DFT results

At the GGA-PBEsol level, Zn4S2SeTe (Pm) (-1.6% biaxial strain in the (001) plane) shows a volume of 21.6 Å³/atom.

According to GGA-PBEsol, CrNi3 (Pmmm) (+1.5% biaxial strain in the (001) plane) has a volume of 10.7 Å³/atom.

At the MACE-MPA-0 (machine-learned potential) level, Si2PN3 (P21) shows a volume of 11.3 Å³/atom.

At the GGA-PBEsol level, intermetallic Fe3Sn (P6_3/mmc) shows a volume of 13.2 Å³/atom. In the lab, it shows a volume of 13.98 Å³/atom (diffraction).

At the HSE06+D3 level, C6H12P2O8 (P-1) shows a volume of 10.6 Å³/atom.

According to r²SCAN, intermetallic Ti2PdNi3Al2 (P3m1) (+2% uniaxial strain along [1-100]) has a volume of 13.9 Å³/atom.

At the HSE12s level, Co2B (dicobalt boride) (I4/mcm) (at 5 GPa) (remark: doubtful: the cell isn't fully relaxed) shows a volume of 9.1 Å³/atom. As measured, Co2B (I4/mcm) at ambient pressure has a volume of 8.85 Å³/atom (diffraction).

At the MACE-MPA-0 (machine-learned potential) level, alpha-Ga4GeO8 shows a volume of 11.3 Å³/atom. Experiment gives it a volume of 10.84 Å³/atom (diffraction).

According to r2SCAN+D3(BJ), Sr3Rh7Cu2 (R-3m) (at 2.5 GPa) has a volume of 17.1 Å³/atom.

At the MACE-MPA-0+D3(BJ) (machine-learned potential) level, C2H6Hg2O6S2 (C2/c) (at 3 GPa) shows a volume of 11.8 Å³/atom.

At the GGA-PBEsol level, platinum telluride (Pt2Te) (P6_3/mmc) shows a volume of 19.2 Å³/atom.

At the EAM (force field) level, intermetallic TaMo6 (R-3m) shows a volume of 15.9 Å³/atom.

According to GGA-PBEsol, zircon scandium vanadate (+3% biaxial strain in the (001) plane) has a volume of 12.1 Å³/atom. As measured, unstrained ScVO4 (I41/amd) has a volume of 11.72 Å³/atom (diffraction).

According to rVV10, C10H6Cl2N4 (P-1) has a volume of 11.4 Å³/atom.

At the HSE12+SOC level, Li2ThBi2 (P-3m1) (at 2 GPa) shows a volume of 26.8 Å³/atom.

According to HSE, Ga2AsSb (P3m1) has a volume of 25.9 Å³/atom.